{"compound": "PdMoTa2", "space_group": "Fm-3m", "method": "MS2", "volume per atom [Å3/atom]": 16.3}
{"compound": "RhMnTe", "space_group": "F-43m", "method": "DFT (PBEsol)", "volume per atom [Å3/atom]": 18.5}
{"compound": "TlAsTe2", "space_group": "R3m", "method": "PET-OMAD-S (machine-learned potential)", "volume per atom [Å3/atom]": 29.5}
{"compound": "Li3TaO4 (trilithium tantalate)", "space_group": "C2/m", "system": "biaxial ε∥ = -2%, (001) plane", "observed": "unstrained Li3TaO4 (C2/c): volume = 9.39 Å³/atom (diffraction)", "method": "DFT (PBEsol)", "volume per atom [Å3/atom]": 9.0}